Simulation summary

| Compound | Symmetry | Case | measured | Method | Result |
|---|---|---|---|---|---|
| TaRhGe | Pnma | - | - | DFT (PBE) | magnetization M 0.00 μ_B/atom |
| Mg2CdAs2 | P3m1 | - | - | r2SCAN+rVV10 | average volume per atom 21.5 A^3/atom |
| NaAgSc2S4 | C2/m | - | - | DFT (r2SCAN) | magnetization M 0.00 μ_B/atom |
| ZnPO3I | P21 | - | - | r2SCAN+rVV10 | density 3.87 g/cm^3; energy relative to the most stable decomposition products 40 meV atom⁻¹; E_coh per atom 4.36 eV/atom |
| thallium antimonide TlSb | No. 225 | wavelength: 633, thickness: 10 | - | r2SCAN, from the optical spectrum | free-carrier plasma energy 8.68 eV |
| HgCuSeCl | No. 26 | - | HgCuSeCl (Pbam): volume = 23.54 Å³/atom (diffraction) | r2SCAN+D4 | average volume per atom 24.1 A^3/atom |
| AlKSiTe4 | No. 23 | - | - | r2SCAN+rVV10 | magnetization M 0.00 μ_B/atom |
| wurtzite GeSi | No. 186 | - | - | r2SCAN+rVV10 | density 3.95 g/cm^3; energy relative to the most stable decomposition products 27 meV atom⁻¹; E_coh per atom 4.41 eV/atom |
| rubidium niobium oxide Rb3NbO4 | No. 31 | - | - | DFT (r2SCAN) | optical dielectric constant 2.47; frequency of the softest optical mode at the Brillouin-zone center 35 1/cm; highest zone-centre vibrational frequency including the LO shift 812 1/cm; mean polar phonon frequency 132 1/cm |
| CuGaGe2N4 | I-4 | - | - | DFT (r2SCAN) | average volume per atom 11.1 A^3/atom |
| cubic Rb2GeF6 | No. 225 | - | - | DFT (r2SCAN) | density 3.86 g/cm^3; energy relative to the most stable decomposition products -61 meV atom⁻¹; E_coh per atom 4.18 eV/atom |
| potassium hafnium fluoride K2HfF6 | No. 147 | - | - | r2SCAN+rVV10 | magnetization M 0.00 μ_B/atom |
| sodium platinum antimonide NaPtSb | No. 216 | - | - | DFT (r2SCAN) | average volume per atom 21.7 A^3/atom |
| 2H-WS2 | No. 194 | - | - | r2SCAN+rVV10 | wavenumber of the softest optical phonon 25 1/cm; highest zone-centre vibrational frequency including the LO shift 442 1/cm |
| In4Sn | R-3m | - | - | DFT (r2SCAN) | magnetization M 0.00 μ_B/atom |
| zirconium chloride ZrCl4 | No. 12 | - | ZrCl4 (P2/c): formation enthalpy = -980.52 kJ/mol (polycrystal, 298.15 K, chlorination calorimetry) | r2SCAN+rVV10 | enthalpy of formation -2.15 eV/atom |
| wurtzite-kesterite ZnAg2SiS4 | - | temperature: 300, bands: hse06, carriers: holes, doping: 19 | - | phonons at Γ and the response to a field (r2SCAN) | static dielectric constant εs (AMSET input) 8.5; effective polar optical phonon energy 32 meV |
| SnP2S6 | C2 | - | SnP2S6 (R3): electronic permittivity = 4.551 (single crystal, along c, constant term A) | DFT (r2SCAN) | optical dielectric constant 5.03 |
| sodium gold lead antimonide Na4AuPbSb | No. 160 | - | - | DFT (r2SCAN) | average volume per atom 26.5 A^3/atom |
| LaB2N3 | No. 8 | - | - | DFT (r2SCAN) | magnetization M 0.00 μ_B/atom |
| calcium cerium silicide CaCeSi4 | No. 191 | - | - | DFT (r2SCAN) | magnetization M 0.00 μ_B/atom |
| potassium barium phosphide KBaP | No. 194 | - | - | r2SCAN+rVV10 | average volume per atom 30.9 A^3/atom |
| chalcopyrite AgGaS2 | I-42d | - | size of the birefringence = 0.053 (single crystal, negative uniaxial), refractive index = 2.4 (chalcopyrite, mid-infrared) | r2SCAN, of the electrons alone, at long wavelengths | birefringence 0.067; optical refractive index 2.500 |
| PbBI5 | I-4 | - | - | hybrid DFT (HSE06) | computed smallest direct band-gap energy Eg,dir 2.59 eV |
| sodium indium sulfide Na7InS3 | No. 139 | - | - | r2SCAN+rVV10, from the optical spectrum | free-carrier plasma energy 3.01 eV |
| barium magnesium nickel hydride BaMg2NiH8 | No. 164 | wavelength: 633, thickness: 10 | - | DFT (PBEsol) | minimum plasma energy over polarizations 1.91 eV; width of the transparency window above the lowest plasmon 0.00 eV; reflectivity at 633 nm 32 %; −ε1/ε2 at 633 nm 0.03; color coordinate L* 59; colour coordinate a* 1 |
| AlTeBr | No. 186 | - | - | at 0 K, r2SCAN+rVV10 | maximum rij^S 2.15 pm/V; highest clamped EO figure of merit n³r 21.0 pm/V; n³r^S/ε in the optimum orientation (ε ∥ applied field) 2.81 pm/V |
| Ta2Sn3HgBa6O18 | No. 87 | - | - | DFT (r2SCAN) | shear modulus 67 GPa; Young's modulus E 174 GPa |
| TiOF | No. 59 | - | - | rev-vdW-DF2 | average volume per atom 11.6 A^3/atom |
| B2O3 | No. 44 | - | - | DFT (r2SCAN) | magnetization M 0.00 μ_B/atom |
| intermetallic Ca2Pt3 | No. 71 | - | - | DFT (r2SCAN) | minimum over directions of the r2SCAN phonon-limited resistivity ρ at 300 K 9.64 μΩ·cm; resistivity anisotropy ρ_max/ρ_min (r2SCAN) 2.39; r2SCAN electron-phonon resistivity at 77 K in the Ziman approximation 2.61 μΩ·cm; temperature coefficient of resistivity (TCR) due to electron-phonon scattering at 300 K, calculated with r2SCAN 0.348 % per K; Drude scattering time τ at 300 K 26.7 fs; plasma energy ħω_p (r2SCAN) 3.73 eV |
| Zn2B2O5 | Cm | - | - | r2SCAN+rVV10 | magnetization M 0.00 μ_B/atom |